Rh (space group P63/mmc), -1% biaxial strain in the (0001) plane; PBEsol; average volume per atom: 13.3 Å³ per atom [measured: unstrained Rh (Fm-3m): volume = 13.75 Å³/atom (diffraction)]
zinc-blende BeS (space group F-43m), -0.5% biaxial strain in the (111) plane; DD-RSH-CAM; calculated bandgap: 4.58 eV [measured: unstrained BeS (F-43m): band gap = 5.5 eV]